DFT results

| Crystal | Space group | System | Functional | Remark | Result | experimental value |
|---|---|---|---|---|---|---|
| spinel Sn3N4 | Fd-3m | - | MACE-MPA-0 (machine-learned potential) | - | energy relative to the I-43d phase -140.9 meV atom⁻¹ | - |
| InBN2 | P-6m2 | - | rev-vdW-DF2 | - | heat of formation 1.10 eV/atom | - |
| Sb2RuAlO6 | C2/m, No. 12 | under an applied pressure of 3 GPa | GGA-PBEsol | - | DOS within ~0.2 eV of EF 0.346 states/eV per atom; spin polarization near EF -17.95 % | - |
| lead hafnate (PbHfO3) | P4mm, No. 99 | - | optB88-vdW | without LO-TO splitting | ω_max(Γ) 559 cm⁻¹ | - |
| ordered Hf0.5Ti0.5N | C2/m, No. 12 | - | SevenNet-l3i5 (machine-learned potential) | - | wavenumber of the lowest-lying optical phonon at the Brillouin zone centre (negative if imaginary) 121.8 cm⁻¹ | - |
| Zr2PbCaO6 | Amm2, No. 38 | under an applied pressure of 8 GPa | GGA-PBEsol | doubtful | average electron effective mass 0.85 m₀ | - |
| Zn3Sb2O8 | P2_1/c, No. 14 | - | MACE-MPA-0 (machine-learned potential) | - | heat of formation -1.44 eV/atom | - |
| Pt3Fe | P4/mmm, No. 123 | +0.5% (001) biaxial strain | GGA-PBEsol | - | average volume per atom 14.4 A^3/atom | unstrained Pt3Fe (Pm-3m): volume 14.42 Å³/atom (diffraction) |